Calculated properties

When ScB2 (P6/mmm) is measured, the formation enthalpy is -63.3 kcal/mol (298 K). the RPA on formation and cohesion (on r²SCAN's orbitals) predicts that AlB2-type ScB2 [P6/mmm] has an energy of formation from the elements within the RPA of -0.88 eV per atom and an atomisation energy per atom within the random phase approximation (RPA) of 5.92 eV per atom.
the RPA on formation and cohesion (on r²SCAN's orbitals) predicts that Ca2BeN2 [I4/mmm] has an energy of formation from the elements within the RPA of -1.07 eV per atom and an atomisation energy per atom within the random phase approximation (RPA) of 4.24 eV per atom.
the RPA on formation and cohesion (on r²SCAN's orbitals) predicts that orthorhombic LiScF4 [Pbcn] has an energy of formation from the elements within the RPA of -3.83 eV per atom and an atomisation energy per atom within the random phase approximation (RPA) of 5.21 eV per atom.
the RPA on formation and cohesion (on r²SCAN's orbitals) predicts that tetragonal Mn15Co4Ga [P4/mmm] (remark: from α-Mn and ferromagnetic hcp Co) has an energy of formation from the elements within the RPA of -0.01 eV per atom.
the RPA on formation and cohesion (on r²SCAN's orbitals) predicts that SbB3O6 [C2] has an energy of formation from the elements within the RPA of -2.31 eV per atom and an atomisation energy per atom within the random phase approximation (RPA) of 5.74 eV per atom.
the RPA on formation and cohesion (on r²SCAN's orbitals) predicts that orthorhombic Sr2La2O5 [Cmce] has an energy of formation from the elements within the RPA of -3.28 eV per atom.
the RPA on formation and cohesion (on r²SCAN's orbitals) gives orthorhombic LaRhGe [Pnma] an energy of formation from the elements within the RPA of -0.865 eV per atom.
In the lab, Ni3In (P63/mmc) shows a formation enthalpy of -0.122 eV per atom (at 298 K). the RPA on formation and cohesion (on r²SCAN's orbitals) gives Cu3Au-type Ni3In (remark: from fcc In) an energy of formation from the elements within the RPA of -0.085 eV per atom.